Simulation summary

When trigonal SrBi2O6 [P-31m] is calculated with r2SCAN, the lattice constant a is 5.571 Å, the lattice constant c is 5.366 Å, the density is 6.925 g/cm³, the mean distance to the nearest neighbour is 2.163 Å, the shortest distance from O to its first shell of neighbours is 2.113 Å and the longest distance from O to its first shell of neighbours is 2.113 Å. Experiment gives it a = 5.541, c = 5.34 Å (diffraction).
We ran r2SCAN on tetragonal Sn4S2SeTe [I-4m2] (under an applied pressure of 1.5 GPa) and found that its lattice constant a is 5.987 Å, its lattice constant c is 11.87 Å, its density is 5.818 g/cm³, its mean distance to the nearest neighbour is 2.882 Å and its mean distance from the Sn site to its 6 nearest neighbours is 2.987 Å.
When trigonal ZnHfN2 [P3m1] (under an applied pressure of 5 GPa) is calculated with r2SCAN, the lattice constant a is 3.216 Å, the lattice constant c is 5.235 Å, the density is 9.631 g/cm³, the mean distance to the nearest neighbour is 2.011 Å, the shortest distance from Zn to its first shell of neighbours is 1.916 Å and the longest distance from Zn to its first shell of neighbours is 2.116 Å.
When InGa4P4Sb [R3m] is calculated with r2SCAN, the lattice constant a is 4.013 Å, the lattice constant c is 49.33 Å, the density is 4.628 g/cm³, the mean distance to the nearest neighbour is 2.392 Å, the shortest distance from Ga to its first shell of neighbours is 2.347 Å and the longest distance from Ga to its first shell of neighbours is 2.545 Å.
When trigonal Pt3Au2 [P-3m1] is calculated with r2SCAN, the lattice constant a is 2.794 Å, the lattice constant c is 11.93 Å, the density is 20.15 g/cm³, the mean distance to the nearest neighbour is 2.794 Å, the shortest distance from Pt to its first shell of neighbours is 2.794 Å and the longest distance from Pt to its first shell of neighbours is 2.894 Å.
When GaN (-1.2% uniaxial deformation along [1-100]) is calculated with r2SCAN, the lattice constant a is 3.164 Å, the lattice constant c is 5.203 Å, the density is 6.117 g/cm³, the mean distance to the nearest neighbour is 1.941 Å, the shortest distance from Ga to its first shell of neighbours is 1.941 Å and the longest distance from Ga to its first shell of neighbours is 1.955 Å. Measurements on unstrained GaN (wurtzite, P63mc) find a = 3.19, c = 5.189 Å (298 K) and a density of 6.1 g/cm³ (300 K).
When K2ZnGeCl6 [R3] is calculated with r2SCAN, the lattice constant a is 7.226 Å, the density is 2.238 g/cm³ and the mean distance to the nearest neighbour is 2.451 Å.
We ran r2SCAN on orthorhombic Ca2MgAsSb [Cmc2_1] (under an applied pressure of 6 GPa) and found that its lattice constant a is 4.335 Å, its lattice constant b is 15.87 Å, its lattice constant c is 7.235 Å, its density is 4.020 g/cm³, its mean distance to the nearest neighbour is 2.738 Å and its shortest distance from Sb to its first shell of neighbours is 2.809 Å.
When TiSiC2 [P63mc] (at 5 GPa) is calculated with r2SCAN, the lattice constant a is 3.205 Å, the lattice constant c is 10.26 Å, the density is 3.640 g/cm³, the mean distance to the nearest neighbour is 1.901 Å, the shortest distance from Si to its first shell of neighbours is 1.859 Å and the longest distance from Si to its first shell of neighbours is 1.923 Å.
When monoclinic Ag2SiS3 [Cc] (under an applied pressure of 4 GPa) is calculated with PBEsol, the lattice constant a is 6.286 Å, the lattice constant b is 11.98 Å, the lattice constant c is 6.310 Å, the density is 4.887 g/cm³, the mean distance to the nearest neighbour is 2.207 Å and the shortest distance from S to its first shell of neighbours is 2.067 Å. When Ag2SiS3 (monoclinic, P21/c) at ambient pressure is measured, the density is 4.3988 g/cm³ (calculated from X-ray cell).
When cubic SiCl4 [I-43m] is calculated with HSE06+D3 (remark: doubtful: two programs disagree under rev-vdW-DF2), the lattice constant a is 7.155 Å.
We ran rVV10 on monoclinic Se [C2/m] (under an applied pressure of 2 GPa) and found that its lattice constant a is 7.071 Å, its lattice constant b is 3.853 Å, its lattice constant c is 4.503 Å, its density is 4.992 g/cm³, its mean distance to the nearest neighbour is 2.376 Å and its shortest distance from Se to its first shell of neighbours is 2.376 Å. As measured, Se (trigonal gray, P3121) at ambient pressure has a density of 4.8088 g/cm³ (X-ray density).
We ran PBEsol on cubic Na2LiSb [F-43m] and found that its lattice constant a is 7.127 Å, its density is 3.205 g/cm³ and its mean distance to the nearest neighbour is 3.086 Å.
We ran r2SCAN on orthorhombic AlB2N3 [Cmc2_1] (under an applied pressure of 4 GPa) and found that its lattice constant a is 2.711 Å, its lattice constant b is 14.57 Å, its lattice constant c is 4.337 Å, its density is 3.515 g/cm³, its mean distance to the nearest neighbour is 1.604 Å and its shortest distance from B to its first shell of neighbours is 1.554 Å.
We ran r2SCAN on WRu4Al3 [I4/mmm] and found that its lattice constant a is 4.263 Å, its lattice constant c is 12.03 Å, its density is 10.16 g/cm³ and its mean distance to the nearest neighbour is 2.594 Å.
When Lu2TiCo3 [P2/m] is calculated with PBEsol, the lattice constant a is 4.431 Å, the lattice constant b is 3.082 Å, the lattice constant c is 7.032 Å, the density is 10.47 g/cm³, the mean distance to the nearest neighbour is 2.585 Å and the mean distance from Lu to its 14 nearest neighbours is 2.922 Å.
We ran r2SCAN on rhombohedral In2Al3As4Sb [R3m] and found that its lattice constant a is 4.207 Å, its lattice constant c is 51.49 Å, its density is 4.620 g/cm³ and its mean distance to the nearest neighbour is 2.508 Å.
We ran r2SCAN on YZrIr2Al [I-4m2] and found that its lattice constant a is 4.130 Å, its lattice constant c is 11.66 Å, its density is 9.881 g/cm³, its mean distance to the nearest neighbour is 2.721 Å, its shortest distance from Al to its first shell of neighbours is 2.627 Å and its longest distance from Al to its first shell of neighbours is 2.920 Å.
We ran r2SCAN on CdO [F-43m] and found that its lattice constant a is 5.094 Å, its density is 6.453 g/cm³, its mean distance to the nearest neighbour is 2.206 Å and its mean distance from O to its 4 nearest neighbours is 2.206 Å. As measured, CdO (rock-salt, Fm-3m) has a density of 8.15 g/cm³.
We ran PBEsol on monoclinic Sn6Se2Te3S [C2] and found that its lattice constant a is 7.442 Å, its lattice constant b is 12.96 Å, its lattice constant c is 7.464 Å, its density is 6.297 g/cm³, its mean distance to the nearest neighbour is 2.948 Å and its β of the conventional cell is 109.8 °.
We ran r2SCAN on orthorhombic ordered In0.5Al0.5P [Pmm2] and found that its lattice constant a is 4.014 Å, its lattice constant b is 4.014 Å, its lattice constant c is 17.08 Å, its density is 3.689 g/cm³ and its mean distance to the nearest neighbour is 2.436 Å.
When rhombohedral TiSi3C4 [R3m] is calculated with r2SCAN, the lattice constant a is 3.128 Å, the lattice constant c is 31.17 Å, the density is 3.398 g/cm³ and the mean distance to the nearest neighbour is 1.904 Å.
When orthorhombic Al5PAsSb3 [Imm2] is calculated with r2SCAN, the lattice constant a is 4.202 Å, the lattice constant b is 4.204 Å, the lattice constant c is 29.58 Å, the density is 3.853 g/cm³, the mean distance to the nearest neighbour is 2.553 Å and the shortest distance from As to its first shell of neighbours is 2.496 Å.
When hexagonal Cu5Si [P-62m] (-1% uniaxial deformation along [11-20]) is calculated with r2SCAN, the lattice constant a is 4.404 Å, the lattice constant c is 4.135 Å, the density is 8.335 g/cm³, the mean distance to the nearest neighbour is 2.497 Å, the shortest distance from Cu to its first shell of neighbours is 2.477 Å and the longest distance from Cu to its first shell of neighbours is 2.577 Å. In experiments on unstrained Cu5Si (cubic, P4332), the density is 7.9 g/cm³.
We ran r2SCAN on cubic InN [F-43m] and found that its lattice constant a is 5.004 Å, its density is 6.828 g/cm³, its mean distance to the nearest neighbour is 2.167 Å, its shortest distance from N to its first shell of neighbours is 2.167 Å and its longest distance from N to its first shell of neighbours is 2.167 Å. Experiment gives it a = 4.98 Å (cubic, 300 K) and a density of 6.97 g/cm³ (cubic, X-ray).
When red ZnP2 (-2.25% uniaxial deformation along [001]) is calculated with r2SCAN, the lattice constant a is 5.090 Å, the lattice constant c is 18.02 Å, the density is 3.622 g/cm³, the mean distance to the nearest neighbour is 2.222 Å, the shortest distance from Zn to its first shell of neighbours is 2.329 Å and the longest distance from Zn to its first shell of neighbours is 2.387 Å. Experimentally, unstrained ZnP2 (tetragonal, P41212) has a = 5.07, c = 18.65 Å and a density of 3.51 g/cm³.
We ran r2SCAN on cubic BaPt4In [F-43m] and found that its lattice constant a is 7.797 Å, its density is 14.47 g/cm³ and its mean distance to the nearest neighbour is 2.902 Å.
When M-type LuTaO4 [C2/c] (-1% uniaxial deformation along [001]) is calculated with r2SCAN, the lattice constant a is 6.897 Å, the lattice constant b is 10.87 Å, the lattice constant c is 4.975 Å, the density is 9.858 g/cm³, the mean distance to the nearest neighbour is 1.951 Å and the shortest distance from Ta to its first shell of neighbours is 1.861 Å. When unstrained LuTaO4 (phase not stated) is measured, the density is 9.75 g/cm³.
We ran r2SCAN on orthorhombic Ga3AlP2As2 [Pmm2] (under an applied pressure of 1.5 GPa) and found that its lattice constant a is 3.912 Å, its lattice constant b is 3.913 Å, its lattice constant c is 11.05 Å, its density is 4.399 g/cm³, its mean distance to the nearest neighbour is 2.381 Å and its shortest distance from Ga to its first shell of neighbours is 2.366 Å.
When orthorhombic TiNi2 [Cmcm] is calculated with r2SCAN, the lattice constant a is 7.743 Å, the lattice constant b is 4.459 Å, the lattice constant c is 4.208 Å, the density is 7.556 g/cm³, the mean distance to the nearest neighbour is 2.442 Å and the shortest distance from Ni to its first shell of neighbours is 2.442 Å.
We ran HSE06 on tetragonal ordered BaS0.5Te0.5 [P4/mmm] and found that its lattice constant a is 4.778 Å, its lattice constant c is 6.765 Å, its density is 4.670 g/cm³ and its mean distance to the nearest neighbour is 3.379 Å.
We ran r2SCAN on hexagonal TiB2 and found that its lattice constant a is 3.025 Å, its lattice constant c is 3.222 Å, its density is 4.519 g/cm³, its mean distance to the nearest neighbour is 1.956 Å and its mean distance from B to its 3 nearest neighbours is 1.746 Å. In experiments on TiB2 (P6/mmm), a = 3.03 Å and the density is 4.52 g/cm³ (AlB2 type, X-ray density).